Calculated properties

## SnTeS₄ (space group C2/m, monoclinic)
HISS+SOC results
theoretical smallest direct gap: 1.542 eV

## In₃Ga₂P₄Sb (space group Cm, monoclinic)
hybrid DFT (HSE06) results
theoretical smallest direct gap: 1.178 eV

## B20 RuGe, +1% strain along the [110] axis, no transverse cell relaxation
hybrid DFT (HSE06) results
theoretical smallest direct gap: 0.713 eV
measured: unstrained RuGe (B20 cubic, P213): band gap 0.15 eV (ceramic, electrical resistivity)

## B1 yttrium nitride, uniaxial [001] strain of -1.5%
TM results
remark: doubtful: the gap is so narrow that the bands may be crossed or inverted
theoretical smallest direct gap: 0.547 eV
measured: unstrained YN (Fm-3m): smallest direct gap 1.45 eV (powder, optical absorption edge)

## In₂AlSbAs₂ (space group Cm, monoclinic)
hybrid DFT (HSE06) results
theoretical smallest direct gap: 0.730 eV
directional harmonic mean hole mass ⟨1/mh*⟩⁻¹: 0.123 m0

## CsKH₂ (space group R3m, rhombohedral)
AM05 results
theoretical smallest direct gap: 2.610 eV

## Pb₂BiI (space group R3̄m, rhombohedral)
SCAN0 results
theoretical smallest direct gap: 0.515 eV

## Al₅C₃N (space group P6₃mc, hexagonal), biaxial ε∥ = -1.5%, (101̄0) plane
GW (G0W0 from PBEsol) results
theoretical smallest direct gap: 2.342 eV

## SnGe3Si6 (space group I-4m2), -3% uniaxial strain along [110]
GFN1-xTB (tight binding) results
remark: doubtful: the gap is so narrow that the bands may be crossed or inverted
theoretical smallest direct gap: 0.076 eV

## rock-salt BaO (space group Fm-3m), at 8 GPa
hybrid DFT (HSE06) results
theoretical smallest direct gap: 3.017 eV
measured: BaO (NaCl type, Fm-3m) at ambient pressure: smallest direct gap 3.98 eV (single crystal, 2 K, direct gap at X point)

## Cu₂ZnGeS₂Se₂ (space group Fmm2, orthorhombic)
r²SCAN+SOC results
theoretical smallest direct gap: 0.392 eV
measured: Cu2ZnGeS2Se2 (alloy, I-4): band gap 1.69 eV (film, external quantum efficiency edge)

## Hg2Be3S5 (space group R3m)
DFT (PBEsol) results
theoretical smallest direct gap: 0.862 eV

## ZnAl₄As₄S (space group R3m, rhombohedral), (0001) biaxial strain, ε∥ = +2.4%, ε⊥ = 0
hybrid DFT (HSE06) results
theoretical smallest direct gap: 2.182 eV

## CaSbAsO₆ (space group P312, trigonal)
hybrid DFT (HSE06) results
theoretical smallest direct gap: 5.337 eV
directional harmonic mean hole mass ⟨1/mh*⟩⁻¹: 3.756 m0

## aluminum nitride (AlN) (space group R3m, rhombohedral), uniaxial [0001] strain of +1.6%
hybrid DFT (HSE06) results
theoretical smallest direct gap: 5.517 eV
measured: AlN (F-43m): smallest direct gap 5.93 eV (film, spectroscopic ellipsometry)

## CaIn₂S₃O (space group Cm, monoclinic), in the unit cell of CaBi₂S₃O
DFT (PBEsol) results
theoretical smallest direct gap: 1.306 eV